{"compound": "wurtzite beryllium monoxide", "space_group": "P6_3mc", "system": "+1% biaxial strain in the (0001) plane, other dimensions held", "method": "PBEsol", "lowest zone-centre optic mode frequency (negative when imaginary) [cm-1]": 325.0, "average ε_∞": 3.129, "experimental value": "unstrained BeO (P63mc): electronic permittivity = 2.95 (square of refractive index)"}
{"compound": "AlBP2", "space_group": "R3m", "method": "PBEsol", "lowest zone-centre optic mode frequency (negative when imaginary) [cm-1]": 128.4}
{"compound": "Hf2O8SiTi", "space_group": "I-4m2", "method": "MACE-MPA-0 (machine-learned potential)", "cell volume per atom [A^3/atom]": 11.7}
{"compound": "ordered MoS0.5Se1.5", "system": "freestanding sheet, +3.2% uniaxial strain along a shortest lattice vector", "method": "PBEsol", "remark": "doubtful", "valence band maximum below the vacuum level [eV]": 5.38}
{"compound": "CuLaO6Ti2", "space_group": "P4/mmm", "method": "LDA", "cell volume per atom [A^3/atom]": 11.1}
{"compound": "wurtzite LiF", "space_group": "P63mc", "system": "+2% biaxial strain in the (11-20) plane, other dimensions held", "method": "PBEsol", "strain energy per atom [meV atom⁻¹]": 1.753, "average in-plane stress (σ_xx + σ_yy)/2 (tensile > 0) [GPa]": 2.243}
{"compound": "In4PAs3", "space_group": "Amm2", "method": "r2SCAN", "bulk elastic modulus [GPa]": 60}
{"compound": "Ba2InO6V", "space_group": "P4/mmm", "method": "r2SCAN", "cell volume per atom [A^3/atom]": 13.6}
{"compound": "Au4Cu2Pd3Sb3", "space_group": "P3m1", "method": "PBE", "crystal density [g/cm^3]": 10.51, "average nearest-neighbor distance [angstrom]": 2.634, "lattice parameter along the a axis [angstrom]": 4.285, "c-axis lattice parameter [angstrom]": 15.89, "average distance from the Sb site to the atoms in its nearest-neighbour shell [angstrom]": 2.803}
{"compound": "Ag2In2Sb", "space_group": "Cm", "method": "PBEsol", "E_f [eV atom⁻¹]": 0.07}
{"compound": "SrMnO3 (strontium manganese trioxide)", "space_group": "P6_3/mmc", "method": "PBE", "highest spin moment of any atom [μ_B]": 2.439, "experimental value": "SrMnO3 (Pm-3m): ordered moment = 2.6 μB (for Mn, 77 K, neutron diffraction)"}
{"compound": "CaO4Zn3", "space_group": "R3m", "system": "-2.4% uniaxial strain along [11-20]", "method": "PBEsol", "cell volume per atom [A^3/atom]": 12.8}
{"compound": "CdCl4Mn", "system": "freestanding sheet, +2% uniaxial strain in its plane, at right angles to a shortest lattice vector", "method": "HSE06", "valence band maximum below the vacuum level [eV]": 7.79}
{"compound": "InAlPAs", "space_group": "P3m1", "system": "+3% uniaxial strain along [11-20]", "method": "rSCAN", "calculated electronic band gap [eV]": 0.95}
{"compound": "MgAg2", "space_group": "P63/mmc", "method": "EAM (force field)", "energy per atom referenced to the C2/m structure [meV atom⁻¹]": 31.73}
{"compound": "ordered Sn0.25Ge0.5Si0.25", "space_group": "Cm", "system": "Cm order with 62% unlike pairs", "method": "PBE", "cell volume per atom [A^3/atom]": 25.8}